Calculated properties

compound  symmetry  system  functional  remark  calculated minimum direct energy gap [eV]  measured
Al4PAs3  Pmm2  -  PBEsol  -  1.291  -
indium monosulfide  P-6m2  -  revPBE+D3  -  0.821  InS (Pnnm): smallest direct gap 2.45 eV (single crystal, 290 K, electroreflectance)
Pd3Rb2Se4  Fddd  uniaxial strain ε = +0.5% along [010]  HSE06  -  1.868  -
rock-salt lead selenide  Fm-3m  -  GW (G0W0@PBE)  -  0.594  smallest direct gap 0.29 eV (rocksalt, 300 K, direct)
InScO3  R3c  +1.5% biaxial strain parallel to (10-10), zero out-of-plane strain  TPSS  -  2.825  -
CuAuTl2O2  C2/m  -  B3LYP  -  2.555  -
Ba3HfTi2O9  Cmmm  -  revTPSS  -  2.298  -
AlGaPAs  Pmm2  uniaxial strain ε = -1.6% along [010]  rSCAN  -  1.653  -
GaIn3P4  P-4m2  under biaxial strain of +1.6% in the (001) plane  PBE+D3(BJ)+SOC  -  0.589  In0.75Ga0.25P (P63mc): band gap 1.6 eV (nanostructure, 10 K, photoluminescence assigned to band-to-band emission)
t-hafnia  -  -  PBE0  -  7.202  HfO2 (phase not stated): smallest direct gap 5.9 eV
AlInPAs  Pmm2  -  HSE06@PBE  -  1.558  -
Mg2PbSeTe2  Cm  lattice fixed to that of PbCd2SeTe2  r2SCAN  -  1.859  -
diamond (carbon)  -  -  B3PW91  -  7.459  smallest direct gap 7.12 eV (diamond, natural diamond, onset of direct absorption, optical absorption)
WSSe  -  sheet  r2SCAN  -  1.733  -
CuScSTe  Pmm2  uniaxial strain ε = -3% along [001]  HSE06  doubtful: the gap is so narrow that the bands may be crossed or inverted  0.474  -
MgGaAlO4  R3m  pressure: 9 GPa  HSE06  -  5.081  -
anatase titanium dioxide  -  -  PBE0  -  4.636  smallest direct gap 3.98 eV (anatase, experiment quoted from earlier work)
MgTi2O5  Cmc21  -  AM05  -  2.849  MgTi2O5 (alloy, Cmcm): band gap 3.4 eV
barium hydride iodide  P4/nmm  +1.12% shear, axes [100] and [001]  r2SCAN  -  3.041  -
Zn2AsF  R3m  pressure: 5 GPa  r2SCAN  -  0.284  -
InGaO3  Cm  +2% uniaxial strain along [010]  revPBE  -  1.391  unstrained InGaO3 (β-Ga2O3 type, C2/m): band gap 3.3 eV (approximate)
zinc-blende InP  F-43m  -  PBE  -  0.656  band gap 1.35 eV (300 K)
potassium hydride  Fm-3m  -  PBE0@PBE  -  5.229  -
antifluorite lithium selenide  -  -  r2SCAN  -  4.209  -